| Compound | Symmetry | Case | Functional | Remark | Result | experiment |
|---|---|---|---|---|---|---|
| O1 Ta1 Te1 | Pmn21 | - | r²SCAN | - | density of states N(E) averaged over approximately EF ± 0.2 eV 0.588 states/eV per atom | - |
| Pt2Ni2SiGe3 | Pm | +3.6% uniaxial strain along [010], other dimensions held | GGA-PBEsol | - | theoretical E_gap 0.00 eV | - |
| As1 Nb1 | Fm-3m | - | r²SCAN+rVV10 | - | atomic volume 18.1 Å^3/atom | As1 Nb1 (I41md): volume 17.39 Å³/atom (diffraction) |
| B2 ScPt | Pm-3m | - | RPBE | - | atomic volume 18.4 Å^3/atom | volume 17.48 Å³/atom (diffraction) |
| As2 Mg3 | Pn-3m | +0.8% biaxial strain in the (001) plane | PET-OMat-S+D3(BJ) (machine-learned potential) | - | atomic volume 23.2 Å^3/atom | unstrained As2 Mg3 (Pn-3m): volume 22.70 Å³/atom (diffraction) |
| Al4 S1 Se1 Te2 | P3m1 | +2% uniaxial strain along [1-100] | PET-MAD-S 1.6+D3(BJ) (machine-learned potential) | - | atomic volume 27.2 Å^3/atom | - |
| wurtzite GaSb | P63mc | - | PBE+D3 | - | lowest zone-center optical phonon frequency (negative if imaginary) 76.50 cm⁻¹ | - |
| Al1 Nb3 Pt1 W3 | R3 | - | SevenNet-l3i5 (machine-learned potential) | without LO-TO splitting | highest optical phonon frequency at Γ 306 cm⁻¹ | - |
| Sb2Te3 | - | sheet, +0.5% biaxial strain in its plane | HSE | - | theoretical lowest direct bandgap 1.143 eV | - |
| Ca4SbI5 | I4/mmm | - | PBE+D3(BJ) | doubtful: the cell is unstable against strain in DFT | stiffness matrix element C11 65.21 GPa; stiffness matrix element C12 7.40 GPa; stiffness matrix element C13 2.63 GPa; stiffness matrix element C33 25.32 GPa; stiffness matrix element C44 -5.10 GPa | - |
| Bi1 Cl6 Na1 Rb2 | P4/mmm | - | GGA-PBE | - | hole effective mass mh* harmonically averaged over directions 2.205 m_0 | - |
| L12 MnNi3 | - | - | LDA | - | magnetic moment 1.22 μ_B/atom | saturation moment per atom 1.1 μB (Cu3Au type, 0 K, ordered state) |
| Al1 Co2 Fe1 | Cmcm | - | LDA | - | magnetic moment 1.24 μ_B/atom | Al1 Co2 Fe1 (L2_1, Fm-3m): saturation moment per atom 1.32 μB (4 K) |
| S1 Se7 Sn2 Ti2 | - | freestanding sheet, on the lattice of Zr2Sn2SSe7 | GGA-PBEsol | - | ⟨dNN⟩ 2.552 Å; thickness d from the bottommost to the topmost atom 3.069 Å; average distance from the Ti site to its 6 nearest neighbors 2.574 Å | - |
| Ag1 Pt2 Zn1 | Pmmm | +2% biaxial strain in the (100) plane | LDA | - | density of states N(E) averaged over approximately EF ± 0.2 eV 0.364 states/eV per atom; average Fermi velocity 7.624 10⁵ m/s | - |
| Ni1 O4 W1 | Cmmm | spins ferromagnetic | r²SCAN | - | density of states N(E) averaged over approximately EF ± 0.4 eV 0.197 states/eV per atom; DOS spin polarization near EF -21.29 %; maximum spin magnetic moment on a single atom 1.508 Bohr magnetons | Ni1 O4 W1 (P2/c): ordered moment 2.25 μB (for Ni, by neutron diffraction, on a single crystal) |
| Ge2 Si3 | R3m | - | GFN1-xTB (tight binding) | - | atomic volume 22.9 Å^3/atom | - |
| Al1 O3 Sc1 | Cm | - | GGA-PBE | - | electron effective mass m* 1.97 m_0 | - |
| N5 Ti3 Zr2 | C2/m | - | r²SCAN | - | length of lattice vector a 10.31 Å; cell length b 3.101 Å; lattice parameter c 7.621 Å; D_calc 6.199 g cm⁻³; ⟨dNN⟩ 2.139 Å; conventional-cell β 119.5 ° | - |
| Sc2TaBiN4 | P-6m2 | -3% uniaxial strain along [1-100] | GGA-PBE | - | atomic volume 12.2 Å^3/atom | - |
| GaSbSeTe2 | Imm2 | +1% uniaxial strain along [001] | GGA-PBEsol | - | atomic volume 26.6 Å^3/atom | - |
| FeI3O9 | P63 | - | GGA-PBE | not the ground state | magnetic moment 0.38 μ_B/atom | - |
| HfZr2CrN4 | C2/m | - | PET-OMat-S (machine-learned potential) | - | isotropic shear modulus μ (Hill approximation) 119.4 GPa; E_Hill 307.6 GPa; polycrystalline Poisson's ratio ν (Hill average) 0.288; longitudinal wave speed cL in a polycrystal 6.812 km s⁻¹; transverse acoustic velocity vT in polycrystalline form 3.717 km s⁻¹; Debye temperature derived from elastic moduli 550.6 K | - |
| wurtzite GaP | - | -1.5% biaxial strain in the (0001) plane | GW (G0W0@PBE) | - | theoretical lowest direct bandgap 2.294 eV | GaP (P63mc): band gap 2.19 eV (nanostructure, film, 10 K, photoluminescence excitation) |